First-principles data

PET-OMat-S (machine-learned potential) predicts that CoMnZn<sub>2</sub> (P4/mmm, tetragonal) has a volume per atom of 13.0 Å^3/atom.
optPBE-vdW gives Mn<sub>2</sub>N (Pbcn, orthorhombic) (no spin) a volume per atom of 9.2 Å^3/atom.
GFN1-xTB (tight binding) predicts that SZr (P6<sub>3</sub>/mmc, hexagonal) (remark: doubtful: it relaxed to a cell whose proportions differ from the given one's by over 8%) has a volume per atom of 20.2 Å^3/atom. In experiments on SZr (P4/nmm), the volume is 19.88 Å³/atom (diffraction).
DFT (PBEsol) gives Hf<sub>7</sub>N<sub>4</sub>Ta (P3m1, trigonal) (+0.8% biaxial strain in the (0001) plane) a volume per atom of 15.1 Å^3/atom.
HSE06 hybrid DFT gives Cu<sub>4</sub>IrTi (F-43m, cubic) (+1.2% biaxial strain in the (001) plane) a volume per atom of 12.8 Å^3/atom.
r2SCAN meta-GGA gives AgAuTa<sub>3</sub> (Fmm2, orthorhombic) (I4mm order) a volume per atom of 17.5 Å^3/atom.
r2SCAN+SOC gives SrZnBiF (P4/nmm) a volume per atom of 22.8 Å^3/atom.
HSE06 hybrid DFT predicts that CdCsLaTe<sub>3</sub> (Cmcm, orthorhombic) (+1.5% uniaxial strain along [100]) has a volume per atom of 41.5 Å^3/atom. As measured, unstrained CdCsLaTe3 (Cmcm) has a volume of 39.28 Å³/atom (293 K, diffraction).
WC predicts that F<sub>3</sub>Lu (Pm-3m, cubic) has a volume per atom of 19.4 Å^3/atom.
r2SCAN+D3(BJ) predicts that C<sub>3</sub>H<sub>5</sub>AuClN (P2<sub>1</sub>/m, monoclinic) has a volume per atom of 12.0 Å^3/atom.
r2SCAN meta-GGA predicts that As<sub>4</sub>HgMgSr<sub>2</sub> (I-4m2, tetragonal) has a volume per atom of 24.8 Å^3/atom.
PET-OMat-S (machine-learned potential) gives Cr<sub>5</sub>NbW<sub>4</sub> (P4/mmm, tetragonal) a volume per atom of 14.1 Å^3/atom.
optB88-vdW gives Ti6Ga2Se (Fm-3m) a volume per atom of 18.2 Å^3/atom.
DFT (PBEsol) gives AuCoNi<sub>2</sub>Se<sub>8</sub> (C2/m, monoclinic) (remark: doubtful: it relaxed to a cell whose proportions differ from the given one's by over 8%) a volume per atom of 18.0 Å^3/atom.
DFT (PBEsol) gives InMnNNi<sub>2</sub> (P4/mmm, tetragonal) (remark: doubtful) a volume per atom of 11.4 Å^3/atom.
DFT (PBEsol) predicts that Ti5Pb3 (P63/mcm) (-1.2% uniaxial strain along [0001]) has a volume per atom of 19.3 Å^3/atom.
r2SCAN+D3(BJ) predicts that C<sub>6</sub>H<sub>8</sub>O<sub>2</sub> (C2/c, monoclinic) (remark: doubtful: two programs disagree under rVV10) has a volume per atom of 8.7 Å^3/atom. When C6H8O2 (C2/c) is measured, the volume is 9.31 Å³/atom (150 K, diffraction).
DFT (PBEsol) gives In3As2Sb (Immm) a volume per atom of 24.3 Å^3/atom.
DFT-LDA predicts that CeP<sub>2</sub>Ru<sub>2</sub> (I4/mmm, tetragonal) has a volume per atom of 15.4 Å^3/atom.
SevenNet-0 (machine-learned potential) gives Cd<sub>3</sub>Hg<sub>3</sub>S<sub>2</sub>Se<sub>4</sub> (P3m1, trigonal) a volume per atom of 29.1 Å^3/atom.
MACE-MPA-0 (machine-learned potential) predicts that MgHg2ZnSe4 (C2) has a volume per atom of 28.0 Å^3/atom.
PET-OMat-S (machine-learned potential) gives CrRu3 (Pm-3m) (+1.6% uniaxial strain along [001]) a volume per atom of 13.4 Å^3/atom.
HSE06 hybrid DFT predicts that Fe<sub>3</sub>N<sub>2</sub> (R-3c, rhombohedral) has a volume per atom of 8.4 Å^3/atom.
r2SCAN meta-GGA gives PdTa (P4/nmm, tetragonal) (+1% uniaxial strain along [100]) a volume per atom of 16.5 Å^3/atom.